euclase (BeAlSiO₄(OH)); PBE; electronic permittivity: 2.88
hexagonal lithium iodate; HSE06+D3; electronic permittivity: 3.44 [observed: electronic permittivity = 3.61 (in the basal plane, measured optical dielectric tensor)]
KTaO3 [Pm-3m]; r2SCAN; electronic permittivity: 4.90 [observed: electronic permittivity = 4.592]
Li₂MoO₄ (dilithium molybdate) [R3̄]; LDA; electronic permittivity: 3.03
tetragonal zinc difluoride; r2SCAN; electronic permittivity: 2.42
orthorhombic potassium chlorate(VII); r2SCAN; electronic permittivity: 2.20
NaV₂O₅ [Pmmn], using the r2SCAN+U-optimized structure; r²SCAN+U with independent particles and HSE06's gap; electronic permittivity: 6.13 [observed: electronic permittivity = 3.9 (single crystal, along c, 300 K, oscillator fit to infrared reflectivity)]
spinel cobalt chromite, using the r2SCAN+U-optimized structure; r²SCAN+U with independent particles and HSE06's gap; electronic permittivity: 4.57